Simulation summary

Calculations on Ag2Au4CdLi2 [C2/m] with r2SCAN meta-GGA yield a density of states within about 0.4 eV of the Fermi level of 0.252 states/eV per atom and an energy of mixing from Au4Ag2Li3 and Au4Ag2Cd3 in the C2/m structure of -11.51 meV/atom. Calculations on GaLaRh(100) [P4/nmm] (8.6 Å film) with HSE06 hybrid DFT yield a calculated band gap of 0.00 eV. With r2SCAN meta-GGA, we obtain for AlSiSrZn2 [I4mm] a density of states within about 0.2 eV of the Fermi level of 0.220 states/eV per atom. Calculations on a neutral missing Hf atom (v_Hf) in Al3Hf2Pd [P6_3/mmc] (36-atom cell, from the pure elements) with r2SCAN meta-GGA yield a defect formation energy of 2.59 eV. Calculations on a neutral Cl-on-I antisite (Cl_I) in ClCuINa [P3m1] (36-atom cell) with N12 yield a calculated widest gap near the Fermi level of 1.799 eV and a calculated gap between filled and empty levels of 1.799 eV. With BEEF-vdW, we obtain for AlMoRu(110) [I4mm] (8.3 Å film) (remark: doubtful: it includes the strain energy of another functional's geometry) a surface energy of 2.47 J/m2. With DFT (PBEsol), we obtain for the (010) surface of Au2AgIn2 [Pmmn] (9.3 Å film) a calculated band gap of 0.00 eV. With r2SCAN+SOC, we obtain for Ba3Pt3Sr(0001) [R-3] (12.0 Å film) a work function of 1.99 eV. When O2SrZn (Pnma) is measured, the band gap is 3.95 eV (nanostructure, optical absorption edge). Calculations on O2SrZn [P3_121] with r2SCANh yield a calculated band gap of 3.58 eV. With MGGAC, we obtain for HfSiTi [Pnma] a density of states within about 0.4 eV of the Fermi level of 0.781 states/eV per atom. Calculations on a sheet of Ta2W2S7Se [Cm] (1 layer) with r2SCAN+D3(BJ) yield a mean distance to the nearest neighbour of 2.435 Å, a height between the outermost atoms of 3.353 Å, a lattice constant a of 3.264 Å and a lattice constant b of 11.31 Å. Calculations on a neutral P vacancy in Zr2Cu2Si2AsP [P4mm] (32-atom cell) with r2SCAN meta-GGA yield a mean outward shift of the defect site's first shell of neighbours of -0.110 Å and a largest shift of a host atom of 0.114 Å.